{"compound": "Cu8S6Si", "space_group": "Pmn21, #31", "method": "DD-r2SCANH with spin-orbit coupling", "calculated band gap [eV]": 1.77, "observed": "Cu8S6Si (phase matching PDF 00-039-1198, Pmn21): band gap 1.84 eV (film, photoluminescence)"}
{"compound": "Ag2CdGeS4", "space_group": "Pc, #7", "method": "HSE06", "volume [Å³ per atom]": 23.4}
{"compound": "TlCaCl3", "space_group": "Cmcm", "method": "HSE06", "calculated band gap [eV]": 5.04}
{"compound": "Ba3TaAs3O", "space_group": "Pnma", "method": "r2SCAN+rVV10", "net magnetic moment [μB per atom]": 0.00}